With mBEEF, we obtain for Co3RuGeSi3 in #146 an electronic DOS in a window of about ±0.2 eV centered on the Fermi energy of 0.345 states/eV per atom, a spin polarization around the Fermi energy of -33.22 % and a maximum spin magnetic moment on a single atom of 0.509 Bohr magnetons.
With LAK, we obtain for VMoS4 in #6 (lattice parameters set to ZrMoS4 values) an electronic DOS in a window of about ±0.2 eV centered on the Fermi energy of 0.444 states/eV per atom.
Calculations on Co2HfSi2 in #139 ((100) biaxial strain, ε∥ = +1.5%, ε⊥ = 0) with GGA-PBEsol yield an electronic DOS in a window of about ±0.2 eV centered on the Fermi energy of 0.523 states/eV per atom, a strain energy Es of 8.429 meV per atom and a mean in-plane normal stress in the tension-positive convention of 6.704 GPa.
Calculations on V2WRh in #123 (lattice parameters set to Ti2WRh values) with vdW-DF-cx yield an electronic DOS in a window of about ±0.2 eV centered on the Fermi energy of 1.180 states/eV per atom and an average vF of 2.224 10⁵ m/s.
Calculations on Nb3Ru in #71 with HSEsol+SOC yield an electronic DOS in a window of about ±0.2 eV centered on the Fermi energy of 0.450 states/eV per atom and an average vF of 6.429 10⁵ m/s.
Calculations on CaAuAg in #74 with rev-vdW-DF2 yield an electronic DOS in a window of about ±0.2 eV centered on the Fermi energy of 0.609 states/eV per atom.
With rev-vdW-DF2, we obtain for Ta4Mo in #166 (uniaxial [11-20] strain of +0.75%) an electronic DOS in a window of about ±0.2 eV centered on the Fermi energy of 1.075 states/eV per atom.
Calculations on Co2B in #12 with r2SCAN+rVV10 yield an electronic DOS in a window of about ±0.2 eV centered on the Fermi energy of 0.680 states/eV per atom, a spin polarization around the Fermi energy of -56.04 % and a maximum spin magnetic moment on a single atom of 1.450 Bohr magnetons. As measured, Co2B (I4/mcm) has an ordered moment of 0.764 μB (for Co, saturation magnetization).
With DFT-LDA, we obtain for Y4Al2O in #139 (lattice parameters set to Y4In2O values) (remark: doubtful: the average over energy may be far from the value at the Fermi level itself, and can even change the other way) an electronic DOS in a window of about ±0.2 eV centered on the Fermi energy of 0.620 states/eV per atom.
Calculations on PdAg in Fd-3m with BEEF-vdW (remark: doubtful) yield an electronic DOS in a window of about ±0.2 eV centered on the Fermi energy of 0.516 states/eV per atom.
With optB88-vdW, we obtain for NbSi3C4 in #156 an electronic DOS in a window of about ±0.2 eV centered on the Fermi energy of 0.319 states/eV per atom.
Calculations on Sc2PBi in #194 (under an applied pressure of 2 GPa) with DFT-LDA yield an electronic DOS in a window of about ±0.2 eV centered on the Fermi energy of 0.545 states/eV per atom.
With HSE, we obtain for HfTiZnIn in #99 an electronic DOS in a window of about ±0.2 eV centered on the Fermi energy of 0.794 states/eV per atom and an average vF of 3.094 10⁵ m/s.
With r²SCAN, we obtain for Pt3Cd in #123 an electronic DOS in a window of about ±0.2 eV centered on the Fermi energy of 1.074 states/eV per atom, an average vF of 3.692 10⁵ m/s, a direction-averaged ωp of 6.221 eV, an unscreened plasma energy in the basal plane of 7.075 eV, a c-axis unscreened plasma energy of 3.997 eV and a bulk resistivity × MFP, directional mean of 7.616 10⁻¹⁶ Ω m².
Calculations on CaAu4P2 in #166 with rMS-RPBEl yield an electronic DOS in a window of about ±0.2 eV centered on the Fermi energy of 0.191 states/eV per atom.
With r²SCAN, we obtain for NiCuZnAl in P4mm an electronic DOS in a window of about ±0.2 eV centered on the Fermi energy of 0.329 states/eV per atom, an average vF of 8.287 10⁵ m/s, a direction-averaged ωp of 7.633 eV, an unscreened plasma energy in the basal plane of 7.617 eV, a c-axis unscreened plasma energy of 7.663 eV and a bulk resistivity × MFP, directional mean of 7.882 10⁻¹⁶ Ω m².